Q: What does PBEsol give for orthorhombic Cr4Cu2CN [Pmm2, No. 25] (uniaxial [001] strain of +0.75%) (remark: doubtful)?
A: The atomic volume is 10.2 Å³ per atom.

Q: What does PET-OMat-S (machine-learned potential) give for Cu2InGaTe4 [Fmm2]?
A: The atomic volume is 29.6 Å³ per atom.

As measured, unstrained SO3 (P21/c) has a volume of 13.78 Å³/atom (diffraction).
Q: What does rev-vdW-DF2 give for monoclinic SO3 [P21/c, No. 14] (+3% equibiaxial strain in (001))?
A: The atomic volume is 13.7 Å³ per atom.

Task: estimate the PET-OMat-S (machine-learned potential) result for monoclinic TiMo3W2PtIr [Pm, No. 6].
Answer: atomic volume 15.7 Å³ per atom

Q: What does r2SCAN give for TiPt2Al5 [I4/mmm] (+2.4% uniaxial strain along [100])?
A: The atomic volume is 15.3 Å³ per atom.

Q: What does PBEsol give for monoclinic Ba2SO [Cc, No. 9]?
A: The atomic volume is 27.8 Å³ per atom.

Q: What does PET-OMAD-S (machine-learned potential) give for orthorhombic HfZrTi2Nb4Ge4 [Amm2, No. 38] (at 16 gigapascals)?
A: The atomic volume is 15.8 Å³ per atom.

Task: estimate the r2SCAN result for hexagonal Cu-In-Sn compound Cu6InSn [P-6m2, No. 187] (-1.5% equibiaxial strain in (0001)).
Answer: atomic volume 13.8 Å³ per atom

Task: estimate the r2SCAN+D3(BJ) result for TiZrS2Se2 [C2/m].
Answer: atomic volume 22.6 Å³ per atom

Q: What does r2SCAN+rVV10 give for WOCl2 [C2/m]?
A: The atomic volume is 18.9 Å³ per atom.

Task: estimate the PBEsol result for orthorhombic Cd2STe [Pmc21, No. 26].
Answer: atomic volume 29.2 Å³ per atom

Q: What does HSE06 give for Pd4CdAg2 [Immm]?
A: The atomic volume is 16.3 Å³ per atom.

Q: What does WC give for hexagonal Na3Ba3As2Bi [P-62m, No. 189] (at 3 gigapascals)?
A: The atomic volume is 29.0 Å³ per atom.

Task: estimate the PBEsol+D3 result for rhombohedral cadmium zinc sulfide Cd3ZnS4 [R-3m, No. 166] (at 4 gigapascals).
Answer: atomic volume 17.6 Å³ per atom

Task: estimate the r2SCAN result for triclinic Al7N3Sb2As2 [P1, No. 1].
Answer: atomic volume 17.5 Å³ per atom

Q: What does r2SCAN give for tetragonal Fe-Pd-Mn compound Fe4PdMn4 [I4/mmm, No. 139]?
A: The atomic volume is 13.8 Å³ per atom.